CrMoCN (P$\bar{6}$m2) was studied in r2SCAN, where its mean atomic volume equals 9 Å3/atom.
Measurements on CuO (C2/c) find a volume of 9.85 Å³/atom (diffraction). Within BLYP, CuO (P4$_{2}$/mmc) is found to have a mean atomic volume of 12 Å3/atom.